Computed values

delafossite CuCoO₂ by r2SCAN+U => V/N 9.8 Å^3/atom; vs experimental value: volume 10.05 Å³/atom (diffraction)
TlHgBr₃ (thallium mercury bromide) (space group Pnma) by r2SCAN+rVV10 => net magnetic moment μ 0.00 μB per atom
Ta3Co2Si2B (space group Cmcm) by PBE => net magnetic moment μ 0.00 μB per atom
ScVSi (scandium vanadium silicide) (space group P4/nmm) by r2SCAN => density ρ 4.14 g cm⁻³, energy above the lowest-energy combination of other phases 2 meV per atom, crystal binding energy relative to isolated atoms 5.14 eV atom⁻¹, electronic density of states at the Fermi level N(E_F) 0.50 per eV per atom